* ordered Ga0.5Al0.5Bi(110) slab (I-42d), 9.0 Å thick layer: HSE12 ionization potential 4.5 eV
* hafnium titanium nickel silicide HfTiNi2Si2 (R3m), (11-20) surface plane, 9.9 Å thick layer: DFT (r2SCAN) ionization potential 4.1 eV
* InSbO3 (R-3), isolated sheet, number of layers: 3: MS0 ionization potential 5.7 eV
* Al3PAs2(10-10) slab (P63mc), 10.3 Å thick layer: vdW-DF-cx ionization potential 5.5 eV
* rubidium gold carbide RbAuC2 (P4/mmm), (110) surface plane, 12.6 Å thick layer: hybrid DFT (HSE06) ionization potential 5.4 eV
* YHOSe(010) slab (P21/m), 5.9 Å thick layer: r²SCAN+D3(BJ) ionization potential 4.9 eV
* magnesium carbide Mg2C3 (C2/m), (010) surface plane, 14.0 Å thick layer: r²SCAN+rVV10 ionization potential 4.3 eV
* zinc selenide ZnSe (Pmmn), (100) surface plane, 4.0 Å thick layer: hybrid DFT (HSE06) ionization potential 6.7 eV [lab value: ZnSe (F-43m): ionisation energy = 6.82 eV (vacuum-cleaved surface)]
* TaAsO5, (100)-oriented film, ~10 Å thick, indexed on the ordered crystal's axes, outermost O replaced by S: MS0 ionization potential 6.5 eV
* Cu2TeBr6 (R-3), sheet, 2 layers: HSE06+D3 ionization potential 6.7 eV
* CsLiTeCl6 (P312), (11-20) surface, 6.6 Å film: DFT (r2SCAN) ionization potential 6.7 eV
* KAsF6(001) slab (C2/m), 16.8 Å thick layer: hybrid DFT (HSE06) ionization potential 11.3 eV
* WMo2S5Te, sheet: DFT (r2SCAN) (remark: doubtful) ionization potential 5.3 eV
* orthorhombic Sb2Se3 (Pnma), sheet, 2 layers: rev-vdW-DF2 ionization potential 5.2 eV [lab value: Sb2Se3 (orthorhombic, Pbnm setting, Pnma): ionisation energy = 5.13 eV ((100) face, XPS valence band edge and secondary electron cut-off)]
* Ag2GeS2Se(100) slab (Cmc21), 5.9 Å thick layer: DFT (r2SCAN) ionization potential 5.9 eV
* Rb3HCl2 (P-3m1), (10-10) surface, 11.7 Å film: HSE12 ionization potential 4.4 eV
* magnesium cadmium chloride MgCd2Cl6, neutral Cl-site vacancy (V_Cl) (next to 1 Cd and 2 Mg) in a sheet, supercell size: 27 atoms: HSEsol (remark: doubtful) ionization potential 5.6 eV
* triclinic WCuO4(110) slab, 10.3 Å thick layer: DFT-PBEsol (remark: not the ground state) ionization potential 6.5 eV
* ordered Hg0.5Zn0.5S(010) slab (Pna21), 11.9 Å thick layer: HSE12s ionization potential 6.6 eV
* Mg-Sn-Bi compound MgSnBi2 (I-42d), (110) surface plane, 14.2 Å thick layer: HSEsol ionization potential 4.7 eV
* NbS2Br2, I substituting for Br (I_Br) in a sheet, site fraction 1/12: DFT (r2SCAN) ionization potential 5.9 eV
* CdPb2O2I2, isolated sheet: HISS ionization potential 6.6 eV
* SrMg2As2 (P-3m1), (10-11) surface, 16.9 Å film: DFT (r2SCAN) ionization potential 3.9 eV
* scandium selenide Sc2Se3 (P21/m), (100) surface plane, 13.0 Å thick layer: DFT (r2SCAN) ionization potential 6.7 eV